Measurements on SbAs (R-3m) find a volume of 25.35 Å³/atom (diffraction). r2SCAN+rVV10 predicts that SbAs (P6₃mc) has a mean atomic volume of 35.7 Å³/atom.
an optimally tuned hybrid (PBE-based, with a spin-orbit correction) predicts that NaCaBiSe3 (Cm) has a computed band gap indirectness (E_dir − Eg) from the optimally tuned hybrid of 0.11 eV.
DFT-r2SCAN predicts that CaNb₂O₄ (Pbcm) has an average sound velocity vm of 4.34 km s⁻¹, a maximum speed of sound in any direction of 8.37 km s⁻¹, a slowest speed of sound in any crystal direction of 2.52 km s⁻¹, a characteristic acoustic impedance of the polycrystalline material of 39.4 MRayl and a minimum lattice thermal conductivity at 300 K (Cahill model) of 1.25 W m-1 K-1.
DFT-HSE06 predicts that RbAgBr₂ (Cmcm) has a computed Eg (direct) of 3.25 eV.